Calculated properties

| Formula | Space group | Method | Formation energy [eV per atom] | experiment |
|---|---|---|---|---|
| InI₃ | P2₁/c | DFT (r2SCAN) | -0.62 | formation enthalpy = -238 kJ/mol (298 K) |
| Cs₂MgSn | P6₃/mmc | r2SCAN+rVV10 | -0.20 | - |
| Sn5P12S5 | Pm | r2SCAN+rVV10 | -0.21 | - |
| Mg₂HfN₂ | P3̄m1 | r2SCAN+rVV10 | -1.33 | - |
| Hf₃Al₃C₅ | P6₃/mmc | DFT (r2SCAN) | -0.72 | - |
| Cs₄CoTiO₆ | Amm2 | r2SCAN+U | -1.97 | - |
| NiAs-type NiSe | - | DFT (r2SCAN) | -0.35 | NiSe (phase not stated): formation enthalpy = -14.1 kcal/mol (298 K) |
| Sc3HfSi4O13N | P2/m | DFT (r2SCAN) | -3.27 | - |
| Sc3CoGa2Al9 | P4/mmm | DFT (r2SCAN) | -0.49 | - |
| TaW₂B₃ | Cmcm | r2SCAN+D4 | -0.57 | - |
| Sc5W3IrHg | R3m | r2SCAN+rVV10 | 0.07 | - |
| SiTe2 | I41/acd | DFT (r2SCAN) | -0.10 | - |
| YWB4 | Pbam | DFT (r2SCAN) | -0.64 | - |
| PtCu₃ | Pm3̄m | DFT (r2SCAN) | -0.16 | formation enthalpy = -43.2 kJ/mol |
| Mg₃Hf₅N₈ | R3̄m | DFT (r2SCAN) | -1.76 | - |
| CsSbP₂S₆ | P3 | r2SCAN+rVV10 | -0.56 | - |